## L10 FeNi (P4/mmm), +2.4% uniaxial strain along [001]
HSE results
average DOS within approximately ±0.2 eV of the Fermi level: 0.381 states/eV per atom
spin polarization ratio near the Fermi energy: -49.32 %
maximum spin magnetic moment on a single atom: 3.036 Bohr magnetons
lab value: unstrained Fe0.5Ni0.5 (alloy, Fm-3m): ordered moment 2.6 μB (for Fe, neutron diffraction and magnetometry)

## Ti2Mn2Pt2AlGe (P-4m2)
HSE results
average DOS within approximately ±0.2 eV of the Fermi level: 0.124 states/eV per atom
spin polarization ratio near the Fermi energy: 88.35 %
maximum spin magnetic moment on a single atom: 0.870 Bohr magnetons

## Fe₆IrSi (R-3m, rhombohedral)
r²SCAN results
mean atomic volume: 12.1 Å³ per atom

## NbRu₅Al₄ (P4/mmm, tetragonal)
PET-OMAD-S (machine-learned potential) results
frequency of the lowest Γ-point optical mode (negative values denote imaginary frequencies): 75.41 cm-1

## Sr₂Ti₂Sb₂OF₂ (I4/mmm, tetragonal), ε_biax = +2.25% in the (001) plane
r²SCAN+SOC results
average DOS within approximately ±0.2 eV of the Fermi level: 0.419 states/eV per atom
E_strained − E_unstrained: 9.074 meV atom⁻¹
mean biaxial stress (tension positive): 3.354 GPa

## D022 tantalum trialuminide
LAK results
mean atomic volume: 15.9 Å³ per atom
lab value: volume 15.75 Å³/atom (293 K, diffraction)

## Fe₅SbAs₃ (Imm2, orthorhombic)
HSE results
magnetic moment per atom: 1.36 μ_B/atom

## Mo₃CAs (Cmcm, orthorhombic)
HSE results
mean atomic volume: 13.4 Å³ per atom

## Ce₂AgAuSn₂ (P3m1, trigonal)
r²SCAN results
magnetic moment per atom: 0.34 μ_B/atom

## AsSe₂ (C2, monoclinic)
LDA results
theoretical E_g^dir: 1.257 eV

## C₂₈H₁₆N₂ (C2/c, monoclinic), at p = 1.5 GPa
PET-MAD-S 1.6+D3(BJ) (machine-learned potential) results
remark: doubtful: it relaxed to a cell whose proportions differ from the given one's by over 8%
mean atomic volume: 9.2 Å³ per atom
lab value: C28H16N2 (C2/c) at ambient pressure: volume 10.38 Å³/atom (190 K, diffraction)

## In₂GaAlO₆ (Cm, monoclinic), ε_biax = +0.5% in the (010) plane
mBJ results
theoretical E_g: 3.73 eV